PBEsol+DMFT predicts that SiCoGe (Pnma) (-2% uniaxial strain along [010]) has a largest lasting moment of a d shell in the paramagnet of 0.134 μB, a largest instantaneous moment of a d shell of 1.334 μB and a mass enhancement of the quasiparticles of 1.252.

PET-OMat-S (machine-learned potential) gives W8Co (#139) an elastic constant C44 of 117.0 GPa, a Poisson's ratio (Hill average) of 0.329, a longitudinal speed of sound in a polycrystal of 4.728 km/s, a transverse speed of sound in a polycrystal of 2.387 km/s and an elastic Debye temperature of 318.4 K.

CAM-B3LYP gives BSe (boron monoselenide) (#42) a computed smallest direct gap of 7.118 eV.

r2SCAN+rVV10 gives RbPb2F5 (#139) an elastic Debye temperature of 219.4 K.

PET-OMat-S (machine-learned potential) predicts that YGe2 (#141) ((001) in-plane biaxial strain of -1%) has a volume of 21.7 Å³/atom.

r2SCAN gives ZrNiGe (#129) a lattice constant a of 3.841 Å, a lattice constant c of 6.418 Å, a density of 7.804 g/cm³, a mean distance to the nearest neighbour of 2.556 Å, a shortest distance from Ge to its first shell of neighbours of 2.448 Å and a longest distance from Ge to its first shell of neighbours of 2.828 Å.

r2SCAN predicts that Ba3Sb2P4 (#15) has an electron effective mass of 0.48 m_e.

PBEsol gives CrZr2NbN4 (I-4m2) (spins alternating (110) planes) a magnetic moment of 0.00 μB/atom.

PBEsol predicts that Cd4MgSTe4 (R3m) has a volume of 32.0 Å³/atom.

PBEsol predicts that MoSi2-type Ti2Pd has a volume of 15.6 Å³/atom. Experiment gives it a volume of 16.00 Å³/atom (diffraction).

HISS predicts that C23H6F10O2S2 (#2) (at p = 1 GPa) has a computed band gap of 1.99 eV.

HSE06 predicts that Zn2Ga2S5 (#194) has a computed smallest direct gap of 2.072 eV.

PBEsol+DMFT predicts that FeRh4ZnCd2 (P4/mmm) (remark: not the ground state) has a largest lasting moment of a d shell in the paramagnet of 2.980 μB and a largest instantaneous moment of a d shell of 3.115 μB.

AK13 gives NaInHfF6 (#149) ((10-10) in-plane biaxial strain of +2%) (remark: doubtful) an electron effective mass of 2.51 m_e.

BEEF-vdW gives LiScHfCoCu2Al3 (#6) a formation energy of -0.33 eV/atom.

HISS predicts that AlAsSSe3 (#1) (-0.8% uniaxial strain parallel to [010]) has a volume of 26.8 Å³/atom.

PBEsol predicts that Mn4Co3Ni (#123) has a lattice constant a of 2.831 Å, a lattice constant c of 11.27 Å, a density of 8.372 g/cm³ and a mean distance to the nearest neighbour of 2.444 Å.

HSE06 gives Sn2Ge5Se3Te4 (Cm) (+1% biaxial strain in the (100) plane) a computed band gap of 0.24 eV.

PET-OMat-S (machine-learned potential) gives CaFeIrGe2 (F222) (I-4m2 order) a volume of 17.6 Å³/atom.

HSE06+D3 gives C4H12Br4CuN2 (#15) (at p = 6 GPa) a magnetic moment of 0.04 μB/atom.

r2SCAN gives Ho2CN2O2 (#164) a computed band gap of 2.34 eV.

HSE06+D3(BJ) predicts that CTe2 (carbon ditelluride) (#72) has a volume of 29.8 Å³/atom.

PBEsol+D3(BJ) predicts that RbMgAuTe2 (#119) (remark: doubtful) has a hole mass (harmonic mean over directions) of 0.824 m_e.

optB88-vdW gives CsTlNaYCl6 (#216) (remark: doubtful) a hole mass (harmonic mean over directions) of 1.823 m_e.

HSE06 predicts that KFeSe3 (R-3m) has a computed band gap of 0.00 eV.

r2SCAN gives wurtzite lithium bromide (at p = 1.5 GPa) an electron effective mass of 0.41 m_e.

vdW-DF-C09 predicts that RuSn2 (Fm-3m) has a volume of 21.6 Å³/atom. As measured, RuSn2 (I4/mcm) has a volume of 19.37 Å³/atom (diffraction).

r2SCAN gives SrGeF6 (Fm-3m) a volume of 18.6 Å³/atom.

r2SCAN+rVV10 gives Sc4PtPd2Zn (#166) a volume of 17.8 Å³/atom.

BEEF-vdW gives Ti3MoCo2 (#164) (in the Ti3MoRh2 lattice) a density of states within about 0.4 eV of the Fermi level of 0.738 states/eV per atom, a spin polarisation near the Fermi level of 13.60 % and a largest spin moment on one atom of 0.748 μB.

PBEsol gives Au4In3Sb (#13) (remark: doubtful: it relaxed to a cell whose proportions differ from the given one's by over 8%) a computed band gap of 0.00 eV.

MACE-MPA-0 (machine-learned potential) gives MnFe4Pt2Ni (P2/m) (P2/m order) a volume of 13.0 Å³/atom.